Calculations on GaCaTlO4 (Cmcm) with r2SCAN meta-GGA yield a mean Bader atomic volume of thallium of 18.7 Å^3, a mean Bader atomic volume of calcium of 11.6 Å^3, a mean Bader atomic volume of gallium of 8.9 Å^3 and a mean Bader atomic volume of oxygen of 14.9 Å^3.
With r2SCAN+rVV10 shifted to the HSE06 gap, we obtain for NpLaK2S4 (P2/m) a n(589 nm, E ⊥ ab) of 2.18, a b-axis refractive index at 589 nm of 2.45 and an a-axis refractive index at 589 nm of 2.65.
Calculations on Bi2Ba3Se6 (C2/m) with r2SCAN+rVV10 yield a Bi–Se nearest-neighbor distance of 2.70 angstrom and a Ba–Se nearest-neighbor distance of 3.10 angstrom.
Calculations on KMgCl3 (Pm-3m) with r2SCAN meta-GGA yield a volume per atom of 24.5 Å3/atom.
Calculations on Ca3LaGa4 (P4/mmm) with r2SCAN meta-GGA yield a width of the energy range where the principal components of Re ε differ in sign of 0.00 eV and a mean imaginary part of the interband dielectric function from 800 to 2500 nm of 23.
With r2SCAN meta-GGA, we obtain for SnIn2Lu (P4/mmm) a CIE 1976 lightness of 87, an a* of -1, a color parameter b* of 0.00 and a CIELAB chroma C* of 1.
With r2SCAN+rVV10, we obtain for Sn2KCs2Br7 (I4/mmm) a Sn–Br nearest-neighbor distance of 2.88 angstrom, a Cs–Br nearest-neighbor distance of 3.54 angstrom and a K–Br nearest-neighbor distance of 3.95 angstrom.
When TiBaO3 (P4mm) is measured, the band gap is 3.2 eV. Calculations on TiBaO3 (C2/c) with HSE06 hybrid DFT yield a calculated VBM–CBM gap of 5.81 eV.
Calculations on Ir3Ca2Si5 (C2/c) with r2SCAN meta-GGA yield an interband ε2 at 0.5 eV of 42, an interband ε2 at 0.75 eV of 38, an interband ε2 at 1 eV of 29, an interband ε2 at 1.25 eV of 25, an interband ε2 at 1.5 eV of 19 and an interband ε2 at 2 eV of 15.
Calculations on Np2SrK3O9 (P-3m1) with HSE06 hybrid DFT yield a calculated direct gap Eg^dir of 2.47 eV.
With r2SCAN meta-GGA, we obtain for ordered CoAs0.5P0.5 (Pmn21) a Co–P nearest-neighbor distance of 2.20 angstrom and a Co–As nearest-neighbor distance of 2.29 angstrom.
Calculations on Nb12O29(SeO4) (C2) with r2SCAN shifted to the HSE06 gap yield a n∞ of 2.17, a high-frequency dielectric constant ε∞ of 4.69, a refractive index at 589 nm of 2.24, a Δn(λ → ∞) of 0.042, a birefringence Δn at 589 nm of 0.047 and an Abbe coefficient of 21.
With r2SCAN meta-GGA, we obtain for Zn2NbZr3 (P4/mmm) a DOS at the Fermi level of 0.88 per eV per atom.
With r2SCAN meta-GGA, we obtain for InZn8Ag4 (Pmm2) an electric field gradient Vzz at In of 9.54 ×10²¹ V/m², an EFG asymmetry parameter η at the In site of 0.32, a magnitude of the In quadrupole coupling constant of 178 MHz and a frequency of the uppermost In NQR line of 29.4 MHz.
Calculations on ZnLaGeF (P4/nmm) with r2SCAN meta-GGA yield a mean Bader atomic volume of lanthanum of 20.5 Å^3, a mean Bader atomic volume of zinc of 15.1 Å^3, a mean Bader atomic volume of germanium of 25.0 Å^3 and a mean Bader atomic volume of fluorine of 12.9 Å^3.
With r2SCAN+rVV10, we obtain for C28H34 (P-1) a mean Bader atomic volume of carbon of 10.0 Å^3 and a mean Bader atomic volume of hydrogen of 6.9 Å^3.
Calculations on CaMgIn (P-62m) with r2SCAN meta-GGA yield an interband ε2 at 3 eV of 10 and an interband ε2 at 5 eV of 3.2.
With r2SCAN meta-GGA, we obtain for AgHfSc2 (P4/mmm) an interband ε2 at 0.5 eV of 41, an interband ε2 at 0.75 eV of 31, an interband ε2 at 1 eV of 40, an interband ε2 at 1.25 eV of 37, an interband ε2 at 1.5 eV of 23 and an interband ε2 at 2 eV of 16.
Calculations on HfHCl3 (Ima2) with r2SCAN+rVV10 yield a valence-band separation Ev1 − Ev2 of 0.00 eV.
Calculations on BaCuS2O8 (P-1) with r2SCAN meta-GGA yield a G-modulus of 30.5 GPa, an elastic modulus of 77.5 GPa, a negative ratio of transverse to axial strain of 0.27, a mass density of 4.26 g/cm3, a bulk modulus under hydrostatic loading of 51.2 GPa and a universal anisotropy index A^U of 1.2.
With r2SCAN+U, we obtain for Co2Ra2FrF9 (R3m) an energy above hull (E_hull) of 7 meV atom⁻¹, a mass density of 7.07 g/cm3 and a SOC-corrected formation energy of -3.196 eV per atom.
With r2SCAN+rVV10, we obtain for EuI3 (Cmcm) a total magnetic moment per atom of 1.54 μB per atom.
With r2SCAN meta-GGA, we obtain for IrCa2N2 (I4/mmm) a magnitude of the Ir spin magnetic moment with spin-orbit coupling of 0.18 Bohr magnetons.
With r2SCAN+U, we obtain for CrAg2GdO4 (P-3m1) a volume per atom of 14.6 Å3/atom.